First-principles data

- cubic mercuric oxide (HgO) (space group F$\bar{4}$3m): SevenNet-0+D3(BJ) (machine-learned potential) (remark: doubtful: the cell is unstable against strain in DFT) bulk modulus 91 GPa; vs experiment: HgO (Pnma): bulk modulus 44 GPa (powder, high-pressure X-ray diffraction)
- orthorhombic PtRu$_{6}$CuAl$_{8}$ intermetallic (space group Pmmm): SevenNet-l3i5 (machine-learned potential) bulk modulus 177 GPa
- InGaAl2Sb4 (space group Amm2): PET-MAD-S 1.6 (machine-learned potential) bulk modulus 47 GPa
- trigonal Sn$_{3}$S$_{2}$Se (space group P$\bar{3}$m1): r2SCAN bulk modulus 56 GPa
- BaB6 (space group Pm-3m): AM05 bulk modulus 149 GPa
- trigonal cadmium copper oxide CdCu$_{2}$O$_{3}$ (space group P3m1): MACE-MPA-0 (machine-learned potential) bulk modulus 109 GPa
- rhombohedral Zr$_{5}$C$_{2}$N$_{3}$ (space group R$\bar{3}$m): PET-MAD-S 1.6 (machine-learned potential) bulk modulus 216 GPa
- rhombohedral Zn$_{4}$SeTe$_{3}$ (space group R3m): PET-OMAD-S (machine-learned potential) bulk modulus 51 GPa
- Rh2Bi (space group Fm-3m): MACE-MPA-0 (machine-learned potential) bulk modulus 132 GPa
- alpha-PbO2-type tin dioxide (space group Pbcn): PET-OMat-S+D3(BJ) (machine-learned potential) bulk modulus 175 GPa; vs experiment: bulk modulus 199 GPa (powder, X-ray diffraction in a diamond anvil cell)
- Ge (space group Ia-3): GFN1-xTB (tight binding) bulk modulus 63 GPa; vs experiment: Ge (Fd-3m): bulk modulus 77 GPa (experimental reference value)
- MgZn5Se6 (space group Pmm2): PET-OMAD-S (machine-learned potential) bulk modulus 59 GPa